Calculated properties

- KNa2SbO4 (I-42m): HSE06 volume 16.7 Å³ per atom
- Sn2GeSi5 (P3m1): OFR2 volume 23.6 Å³ per atom
- Ag2PbGeCl6 (R3): SevenNet-0 (machine-learned potential) volume 28.9 Å³ per atom
- Cd3HgZn2TeSe5 (Cm): HSE06 volume 28.0 Å³ per atom
- Sr$_3$CaS$_4$ (Cmmm, no. 65): SCAN+rVV10 volume 26.2 Å³ per atom
- RhPd (P-3m1, no. 164): PBEsol volume 14.1 Å³ per atom
- PdPtAg$_{10}$ (C2/m, no. 12): EAM (force field) volume 16.4 Å³ per atom
- alpha′-CoFe, -3% equibiaxial strain in (111): PET-OMat-S (machine-learned potential) (remark: doubtful: this method may have relaxed the cell to another structure than the given one) volume 10.8 Å³ per atom; vs experiment: unstrained CoFe (Pm-3m): volume 11.66 Å³/atom (diffraction)
- Ba2NiAgAs2 (P-6m2): r2SCAN+rVV10 volume 25.7 Å³ per atom
- MgZnO2 (Cmmm), -0.5% biaxial strain in the (001) plane: rigid-ion Morse (force field) volume 12.3 Å³ per atom
- K$_2$WO$_2$F$_4$ (C2/m, no. 12): r2SCAN+D3(BJ)-ATM volume 14.8 Å³ per atom
- Mn$_2$FeSi (F-43m, no. 216): r²SCAN (remark: not the ground state) volume 12.0 Å³ per atom
- BiVO4 (C2/m): r²SCAN volume 15.8 Å³ per atom; vs experiment: BiVO4 (Pbcn): volume 13.51 Å³/atom (diffraction)
- HgZnSSe (R3m, no. 160): PBEsol volume 23.8 Å³ per atom
- ZrCu$_2$Ga (Fm-3m, no. 225), -2.25% uniaxial strain parallel to [111]: LDA volume 14.0 Å³ per atom
- Ir$_2$TiGa (Fm-3m, no. 225): HSE06 volume 14.3 Å³ per atom
- MgPd2Sn (Fm-3m): PBEsol volume 16.5 Å³ per atom
- K$_2$CaSnGeS$_4$ (Cm, no. 8): SevenNet-0+D3(BJ) (machine-learned potential) volume 25.5 Å³ per atom
- BaAuSi3 (I4mm): HSE06 volume 20.4 Å³ per atom
- Zr$_2$PtPd (Cmmm, no. 65): r2SCAN+rVV10 volume 18.3 Å³ per atom
- Ra$_2$SO (Imm2, no. 44): HISS volume 29.6 Å³ per atom
- LiInRuH₆ (P312, #149): r²SCAN volume 9.9 Å³ per atom
- BaAuAl$_2$Ge (I4mm, no. 107): r2SCAN+D3(BJ) volume 22.0 Å³ per atom
- Sr$_2$Mg$_2$Au$_2$Si$_3$Ge (C2, no. 5): HSE12+SOC volume 20.6 Å³ per atom
- Ti$_4$NbCo$_5$ (P4/mmm, no. 123), external pressure of 3 GPa: r²SCAN volume 13.4 Å³ per atom
- InGa$_3$Al$_2$P$_6$ (P3m1, no. 156): PBEsol volume 21.1 Å³ per atom
- AlGa2P2Sb (Cm), +1% biaxial strain in the (100) plane: LDA volume 22.6 Å³ per atom
- NbTi2RuN4 (P3m1): PET-MAD-S 1.6 (machine-learned potential) volume 10.1 Å³ per atom
- Hf$_2$TiS$_6$ (P-3m1, no. 164): vdW-DF-cx volume 20.6 Å³ per atom
- Sc$_2$MnNbO$_7$ (Cm, no. 8): HISS volume 13.4 Å³ per atom
- PdAu$_2$Zn$_2$ (R-3m, no. 166), external pressure of 4.5 GPa: r²SCAN volume 15.0 Å³ per atom
- HfMnAu4 (P4/mmm), at 16 GPa: PBEsol volume 15.8 Å³ per atom